Calculated properties

| compound | symmetry | system | observed | functional | remark | ω_max(Γ) [1/cm] |
|---|---|---|---|---|---|---|
| Ga2AlP2As | P-3m1 | - | - | GGA-PBEsol | without LO-TO splitting | 275 |
| intermetallic MgPt | P4/mmm | - | - | HSE | without LO-TO splitting | 269 |
| K2HfCl2I4 | C2/m | -1.2% uniaxial strain parallel to [001] | - | GGA-PBEsol | without LO-TO splitting | 291 |
| zirconium titanium vanadium oxide (Zr2Ti3VO2) | Imm2 | -2.4% uniaxial strain parallel to [010] | - | r²SCAN | without LO-TO splitting | 544 |
| wurtzite beryllium monoxide | P6_3mc | sheared by +2.25% between the [1-100] and [11-20] axes | unstrained BeO (bromellite, P63mc): highest zone-centre phonon 1097 cm⁻¹ (Raman) | PBEsol+D3(BJ) | without LO-TO splitting | 884 |
| ordered Cd0.75Hg0.25SbAs | R3m | +1.5% (0001) biaxial strain | - | GGA-PBEsol | without LO-TO splitting | 163 |
| tin zirconium iodide (SnZrI6) | R-3 | - | - | GGA-PBEsol | without LO-TO splitting | 161 |
| caesium hexachloroniobate(V) | R-3 | - | - | r²SCAN | without LO-TO splitting | 361 |
| Ba3B2Hf3O12 | P-62m | - | - | GGA-PBEsol | without LO-TO splitting | 1327 |
| NaBaAgSnS4 | I-4 | P = 1 GPa | - | GGA-PBEsol | without LO-TO splitting | 348 |
| silicon(IV) oxide | C222_1 | +4.5% uniaxial strain parallel to [001] | unstrained SiO2 (P42/mnm): highest zone-centre phonon 966.2 cm⁻¹ (Raman) | r²SCAN | doubtful: the cell's symmetry or starting geometry may have kept it from a lower structure; without LO-TO splitting | 1266 |
| Ba3Fe2S6 | I4/mmm | - | - | GGA-PBEsol | not the ground state; without LO-TO splitting | 350 |
| intermetallic MgZr3 | I4/mmm | - | - | GGA-PBEsol | without LO-TO splitting | 270 |
| Hg7Se6Te | R3m | P = 2 GPa | - | GGA-PBEsol | without LO-TO splitting | 186 |
| intermetallic MgZnIn | P-62m | - | - | PET-OMAD-S (machine-learned potential) | without LO-TO splitting | 203 |
| yttrium hypocarbide electride | - | +0.8% (0001) biaxial strain | - | GGA-PBEsol | without LO-TO splitting | 386 |